DFT results

1. Cr<sub>3</sub>MnAl<sub>2</sub> [P4mm, No. 99]: HSE06 hybrid DFT E<sub>form</sub> 0.64 eV per atom
2. VRh<sub>2</sub>Pt [P4/mmm, No. 123]: OFR2 E<sub>form</sub> -0.44 eV per atom
3. Rh2O3(II)-type In<sub>2</sub>O<sub>3</sub>, +1.5% equibiaxial strain in (010): PET-OMat-S (machine-learned potential) (remark: without LO-TO splitting) ω<sub>max</sub>(Γ) 560 1/cm [lab value: unstrained In2O3 (cubic bixbyite, Ia-3): highest zone-centre phonon 636.2 cm⁻¹ (single crystal, 10 K, Raman spectroscopy)]
4. ZnTe [P6<sub>4</sub>22, No. 181], -2.4% equibiaxial strain in (11-20): DD-r2SCANH calculated energy gap 1.33 eV [lab value: unstrained ZnTe (F-43m): band gap 2.28 eV (298 K)]
5. MgCu<sub>2</sub>SiSe<sub>4</sub> [I-42m, No. 121]: HSE06 hybrid DFT a-axis length 5.699 Å, c 10.96 Å, density 4.623 g/cm^3, average nearest-neighbor distance ⟨d<sub>NN</sub>⟩ 2.367 Å, average bond length from Cu to its 4 closest atoms 2.436 Å [lab value: MgCu2SiSe4 (phase not stated): density 4.676 g/cm³ (single crystal, orthorhombic, calculated from X-ray cell)]
6. Cs<sub>2</sub>Ba<sub>2</sub>BiSb [P-4m2, No. 115]: PBE0 lowest zone-center optical phonon frequency (negative if imaginary) 19.28 1/cm
7. chalcopyrite In<sub>0.5</sub>Ga<sub>0.5</sub>P [I-42d, No. 122]: DFT (PBEsol) (remark: doubtful) low-frequency dielectric constant 13.6
8. AgGaP2Se4S2 [C2]: HSE06+D3(BJ) E<sub>form</sub> -0.35 eV per atom
9. LiSrCuCl<sub>3</sub>F<sub>3</sub> [P1, No. 1]: DFT-LDA (remark: not the ground state) calculated energy gap 0.00 eV
10. SiSSe [Cc, No. 9]: PBE0 calculated energy gap 4.50 eV
11. Al<sub>4</sub>NPAs<sub>2</sub> [P-42m, No. 111], -2% equibiaxial strain in (001): r2SCAN meta-GGA lowest zone-center optical phonon frequency (negative if imaginary) 114.4 1/cm
12. NbRuNiAl [I-4m2, No. 119], under 2 GPa pressure: r2SCAN meta-GGA a-axis length 4.006 Å, c 6.914 Å, density 8.370 g/cm^3, average nearest-neighbor distance ⟨d<sub>NN</sub>⟩ 2.646 Å, min. Ni–1NN distance 2.646 Å, maximum first-shell bond length around nickel 2.833 Å
13. BaIn<sub>2</sub>TeSe<sub>3</sub> [C2, No. 5], -2% equibiaxial strain in (100): r2SCAN meta-GGA maximum first-shell bond length around barium 3.576 Å, relative change in the (100) interplanar spacing 1.256 %
14. ScTaO<sub>4</sub> [I-4m2, No. 119]: SCAN+rVV10 directionally averaged hole effective mass (harmonic mean) 1.815 m_e
15. Pt<sub>3</sub>Ag<sub>5</sub> [R-3m, No. 166]: EAM (force field) mean atomic volume 15.5 Å³/atom
16. RbTaSCl<sub>4</sub> [C2, No. 5], -2% equibiaxial strain in (010): r2SCAN50 calculated minimum direct energy gap 6.390 eV